titanium niobium vanadium nitride TiNbVN<sub>3</sub> (space group P-6m2), P-6m2 ordering, 14% unlike pairs by PW91 -> density of electronic states g(E) within roughly 0.4 eV on either side of the Fermi level 0.460 states/eV per atom
Au-Cu-In compound Au<sub>3</sub>Cu<sub>5</sub>In<sub>8</sub> (space group P-3m1) by PW91 -> density of electronic states g(E) within roughly 0.4 eV on either side of the Fermi level 0.405 states/eV per atom
Nb<sub>5</sub>Hf<sub>3</sub>C<sub>2</sub>N<sub>6</sub> (space group Amm2), biaxially strained by -1% in the (001) plane by LAK -> density of electronic states g(E) within roughly 0.4 eV on either side of the Fermi level 0.304 states/eV per atom
hafnium niobium vanadium oxide HfNbV<sub>2</sub>O<sub>8</sub> (space group P2), spin polarization neglected by PBE (remark: doubtful) -> density of electronic states g(E) within roughly 0.4 eV on either side of the Fermi level 0.784 states/eV per atom
HfVO4 (space group I-4m2), spins ferromagnetic by LAK (remark: doubtful) -> density of electronic states g(E) within roughly 0.4 eV on either side of the Fermi level 0.431 states/eV per atom, DOS spin polarization near E<sub>F</sub> 99.94 %
Ca-Mg-Sc compound CaMg<sub>4</sub>Sc (space group P-6m2) by PBEsol (remark: doubtful) -> density of electronic states g(E) within roughly 0.4 eV on either side of the Fermi level 0.936 states/eV per atom
WVO4 (space group P2/m) by PBE -> density of electronic states g(E) within roughly 0.4 eV on either side of the Fermi level 0.469 states/eV per atom, Hill shear modulus 113.4 GPa, modulus of elasticity (Hill average) 290.0 GPa, maximum spin magnetic moment on a single atom 1.309 μ_B, Voigt-Reuss-Hill Poisson ratio ν<sub>VRH</sub> 0.279, longitudinal wave velocity of the polycrystalline aggregate 6.946 km/s
NbSeTe (space group P3m1), biaxially strained by +0.75% in the (0001) plane by PBE+D3(BJ) (remark: doubtful) -> density of electronic states g(E) within roughly 0.4 eV on either side of the Fermi level 0.751 states/eV per atom
manganese boride MnB<sub>2</sub> (space group P6/mmm) by LDA -> density of electronic states g(E) within roughly 0.4 eV on either side of the Fermi level 0.304 states/eV per atom, maximum spin magnetic moment on a single atom 1.962 μ_B [lab value: ordered moment 2.6 μB (for Mn, 77 K)]
Au-Cu-Sn compound Au<sub>2</sub>CuSn<sub>3</sub> (space group P-3m1) by PBE -> density of electronic states g(E) within roughly 0.4 eV on either side of the Fermi level 0.334 states/eV per atom
hafnium niobium nitride Hf<sub>5</sub>NbN<sub>6</sub> (space group C2/m), (001) biaxial strain, ε<sub>∥</sub> = +1.5%, ε<sub>⊥</sub> = 0 by PBE -> density of electronic states g(E) within roughly 0.4 eV on either side of the Fermi level 0.310 states/eV per atom, E(ε) − E(0) 9.697 meV per atom, mean in-plane stress (negative in compression) 8.850 GPa
vanadium niobium tantalum oxide VNb<sub>2</sub>TaO<sub>8</sub> (space group Cmm2), (001) biaxial strain, ε<sub>∥</sub> = -1.5%, ε<sub>⊥</sub> = 0 by PBEsol -> density of electronic states g(E) within roughly 0.4 eV on either side of the Fermi level 0.473 states/eV per atom, DOS spin polarization near E<sub>F</sub> 27.43 %, maximum spin magnetic moment on a single atom 1.886 μ_B, E(ε) − E(0) 9.187 meV per atom, mean in-plane stress (negative in compression) -8.416 GPa
Si7C6Ge (space group R3m) by LDA (remark: doubtful: the k-mesh, or the interpolation on it, may be too coarse) -> density of electronic states g(E) within roughly 0.4 eV on either side of the Fermi level 0.127 states/eV per atom
AlB<sub>5</sub>P<sub>6</sub> (space group Amm2), under 3 GPa by LDA -> density of electronic states g(E) within roughly 0.4 eV on either side of the Fermi level 0.096 states/eV per atom
Y-Cu-Al compound YCu<sub>4</sub>Al<sub>8</sub> (space group I4/mmm) by PBE -> density of electronic states g(E) within roughly 0.4 eV on either side of the Fermi level 0.277 states/eV per atom
ReO3-type TiF<sub>3</sub> by PBEsol -> density of electronic states g(E) within roughly 0.4 eV on either side of the Fermi level 0.517 states/eV per atom, DOS spin polarization near E<sub>F</sub> 90.49 %, maximum spin magnetic moment on a single atom 0.703 μ_B
titanium platinum palladium silicide Ti<sub>4</sub>PtPd<sub>3</sub>Si<sub>8</sub> (space group Pm) by LDA -> density of electronic states g(E) within roughly 0.4 eV on either side of the Fermi level 0.488 states/eV per atom
SnZnSe2 (space group I4/mcm) by r2SCAN -> density of electronic states g(E) within roughly 0.4 eV on either side of the Fermi level 0.383 states/eV per atom
Ru-Ir-Ag compound Ru<sub>2</sub>IrAg (space group Pmm2), biaxially strained by +1% in the (001) plane by PBEsol -> density of electronic states g(E) within roughly 0.4 eV on either side of the Fermi level 1.148 states/eV per atom, E(ε) − E(0) 3.901 meV per atom, mean in-plane stress (negative in compression) 4.213 GPa
CrVO4-type PVO4 (space group Cmcm), -1.5% biaxial strain in the (001) plane by PBEsol -> density of electronic states g(E) within roughly 0.4 eV on either side of the Fermi level 0.440 states/eV per atom, DOS spin polarization near E<sub>F</sub> 99.99 %, maximum spin magnetic moment on a single atom 1.870 μ_B, E(ε) − E(0) 3.653 meV per atom, mean in-plane stress (negative in compression) -3.647 GPa [lab value: PVO4 (Cmcm): ordered moment 0.8 μB (for V, at 2 K, by neutron diffraction, on a powder)]
Pt-Ni-Cu-Al compound PtNi<sub>4</sub>CuAl<sub>6</sub> (space group Pm), +1.5% strain along [010], no Poisson relaxation by PBEsol -> density of electronic states g(E) within roughly 0.4 eV on either side of the Fermi level 0.330 states/eV per atom, E(ε) − E(0) 1.750 meV per atom, axial stress under uniaxial loading (tensile positive) 2.977 GPa
WCu9Al2 (space group P-3m1), at 2.5 GPa by LDA (VWN) -> density of electronic states g(E) within roughly 0.4 eV on either side of the Fermi level 0.323 states/eV per atom
vanadium niobium oxide VNbO<sub>4</sub> (space group I-4m2), spin polarization neglected by r2SCAN -> density of electronic states g(E) within roughly 0.4 eV on either side of the Fermi level 0.525 states/eV per atom, energy relative to the solution obtained from ferromagnetic initial spins 884.6 meV per V atom
zirconium tantalum carbide ZrTa<sub>2</sub>C<sub>3</sub> (space group C2/m), Immm ordered phase by LDA -> density of electronic states g(E) within roughly 0.4 eV on either side of the Fermi level 0.281 states/eV per atom
strontium niobium titanium oxide Sr<sub>3</sub>NbTi<sub>2</sub>O<sub>9</sub> (space group P4/mmm), biaxially strained by -3% in the (001) plane by PBE (remark: doubtful) -> density of electronic states g(E) within roughly 0.4 eV on either side of the Fermi level 0.176 states/eV per atom
tungsten molybdenum nitride WMo<sub>3</sub>N<sub>2</sub> (space group Pmm2) by PBE -> density of electronic states g(E) within roughly 0.4 eV on either side of the Fermi level 0.634 states/eV per atom
magnesium cadmium cobalt oxide MgCd<sub>2</sub>CoO<sub>4</sub> (space group Cm) by r2SCAN -> density of electronic states g(E) within roughly 0.4 eV on either side of the Fermi level 0.269 states/eV per atom, maximum spin magnetic moment on a single atom 2.397 μ_B
sodium manganese vanadium fluoride NaMnVF<sub>6</sub> (space group P4<sub>2</sub>nm), biaxially strained by +1% in the (001) plane by LDA -> density of electronic states g(E) within roughly 0.4 eV on either side of the Fermi level 0.460 states/eV per atom, DOS spin polarization near E<sub>F</sub> 100 %, maximum spin magnetic moment on a single atom 4.115 μ_B
V3O4 (space group Fd-3m) by r2SCAN (remark: not the ground state) -> density of electronic states g(E) within roughly 0.4 eV on either side of the Fermi level 0.497 states/eV per atom, DOS spin polarization near E<sub>F</sub> 88.65 %, maximum spin magnetic moment on a single atom 2.153 μ_B
tungsten molybdenum vanadium sulfide WMo<sub>2</sub>VS<sub>8</sub> (space group Pmm2) by LDA -> density of electronic states g(E) within roughly 0.4 eV on either side of the Fermi level 0.230 states/eV per atom
Si8C5Ge3 (space group Cm), +1.2% uniaxial strain along [001] by PBEsol -> density of electronic states g(E) within roughly 0.4 eV on either side of the Fermi level 0.147 states/eV per atom, E(ε) − E(0) 1.257 meV per atom, axial stress under uniaxial loading (tensile positive) 2.666 GPa
Zr2S2SeTe (space group Pm) by PBE+D3(BJ) -> density of electronic states g(E) within roughly 0.4 eV on either side of the Fermi level 0.388 states/eV per atom